Computed values

We ran hybrid DFT (HSE06) on tetragonal Zn₂SnSiBi₄ [I4̄, No. 82] and found that its density of states within about 0.2 eV of the Fermi energy is 0.016 states/eV per atom.

We ran PET-OMat-S (machine-learned potential) on YSc3Sb3Te [Immm] (Immm order with 42% unlike pairs) and found that its formation energy per atom is -1.1 eV atom⁻¹.

When MnCr2SnO6 [R3] is calculated with DFT (r2SCAN), the magnetization M is 0.1 μB/atom.

We ran MACE-MPA-0 (machine-learned potential) on monoclinic Mg₂Ta₂O₇ [C2/m, No. 12] and found that its K_0 is 104 GPa.

We ran r2SCAN+D3(BJ) on hexagonal BiCl₅ [P6₃/mmc, No. 194] and found that its electron band mass is 0.27 mₑ.

When orthorhombic Nb [Cccm, No. 66] is calculated with DFT (r2SCAN), the V/N is 19 Å³ per atom. In the lab, Nb (Im-3m) shows a volume of 17.98 Å³/atom (diffraction).

We ran hybrid DFT (HSE06) on trigonal Sn₄S₇Te [P3m1, No. 156] (lattice fixed to that of W₄S₇Te) (remark: doubtful: the cells may differ in a second way, such as a distortion that only some of them made, so their differences needn't come from the stated change) and found that its calculated band gap is 0.0 eV.

When In3PAsSb [Pm] (+2% biaxial strain in the (001) plane) is calculated with PET-OMAD-S (machine-learned potential), the V/N is 30 Å³ per atom.

We ran MACE-MPA-0 (machine-learned potential) on rhombohedral Cu₂In₂SnSb [R3m, No. 160] (lattice fixed to that of Au₂In₂SnSb) and found that its elastic stiffness coefficient c44 is 10.86 GPa, its VRH Poisson's ratio is 0.365, its longitudinal wave velocity of the polycrystalline aggregate is 2.567 km s⁻¹, its S-wave velocity of the polycrystalline material is 1.184 km s⁻¹ and its elastic Debye temperature θ_D is 134.1 K.

When monoclinic Y₆ScBN₈ [P2/m, No. 10] is calculated with DFT (r2SCAN), the electron band mass is 0.24 mₑ.

We ran LAK on W [Pm-3n] (+1% uniaxial strain along [111]) (remark: doubtful: the k-mesh, or the interpolation on it, may be too coarse) and found that its density of states within about 0.2 eV of the Fermi energy is 0.293 states/eV per atom.

When rhombohedral VIn₃O₆ [R3, No. 146] (moments aligned ferromagnetically) is calculated with DFT (r2SCAN), the spin polarization near E_F is 97.18 % and the largest on-site spin moment is 1.811 μ_B.

When cubic IrIn₂ [Fm3̄m, No. 225] (lattice fixed to that of IrPb₂) is calculated with BLYP, the elastic stiffness coefficient c44 is 18.33 GPa, the VRH Poisson's ratio is 0.229, the longitudinal wave velocity of the polycrystalline aggregate is 2.542 km s⁻¹, the S-wave velocity of the polycrystalline material is 1.508 km s⁻¹ and the elastic Debye temperature θ_D is 165.4 K.

We ran DFT-PBEsol on CaGe3Te4 [Pm] and found that its median of the optical transition energies is 1.503 eV.

We ran WC on trigonal Co₆N [P3̄1m, No. 162] (spin-paired calculation) and found that its density of states within about 0.2 eV of the Fermi energy is 2.449 states/eV per atom.

When trigonal Zn₂Al₂S₂Se₃ [P3̄m1, No. 164] is calculated with DFT (LDA), the K_0 is 54 GPa.